Simulation summary

crystal & system & method & volume [Å³/atom] & measured \\
\hline
tetragonal Mo$_{5}$Si$_{3}$ & biaxial ε$_{∥}$ = +3%, (110) plane & PET-OMat-S (machine-learned potential) & 15.0 & unstrained Mo5Si3 (I4/mcm): volume 14.17 Å³/atom (diffraction) \\